DFT (PBE) predicts that Y2Al3BN6 (space group Cm) (at 1.5 GPa) has a volume per atom of 12.3 Å³ per atom. DFT (PBE) predicts that Ga3AlO6 (space group R3) (-1.5% (0001) biaxial strain) has a volume per atom of 9.6 Å³ per atom. Experiment gives unstrained LiNbO3 (R3c) a volume of 10.62 Å³/atom (300 K, diffraction). DFT (PBEsol) gives trigonal LiNbO3 (+0.8% (10-10) biaxial strain) a volume per atom of 10.6 Å³ per atom. GFN1-xTB (tight binding) gives PbGe7 (space group P3m1) a volume per atom of 26.2 Å³ per atom. When unstrained SiO2 (C2221) is measured, the volume is 15.08 Å³/atom (diffraction). DFT (LDA) gives orthorhombic tridymite (SiO2) (space group C222_1) (+2% uniaxial strain parallel to [010]) a volume per atom of 13.0 Å³ per atom. rigid-ion Morse (force field) predicts that SnSiO4 (space group Pmn2_1) (+2.4% (001) biaxial strain) has a volume per atom of 10.4 Å³ per atom. rVV10 predicts that Ti2CTe2 (space group I4/mmm) has a volume per atom of 23.0 Å³ per atom. As measured, CsCdBr3 (P63mc) has a volume of 34.87 Å³/atom (293 K, diffraction). DFT (PBEsol) predicts that CsCdBr3 (space group P63/mmc) has a volume per atom of 33.7 Å³ per atom. DFT (PBE) predicts that LiNbSO (space group Imm2) has a volume per atom of 15.8 Å³ per atom. DFT (PBE) predicts that TiSi3O8 (space group P3) has a volume per atom of 17.9 Å³ per atom. PET-MAD-S 1.6+D3(BJ) (machine-learned potential) gives Ga4PAs2Sb (space group Cm) a volume per atom of 23.2 Å³ per atom. GFN1-xTB (tight binding) gives Ga4Al3P7 (space group R3m) (ordered R3m structure with 43% unlike-atom pairs) a volume per atom of 22.0 Å³ per atom.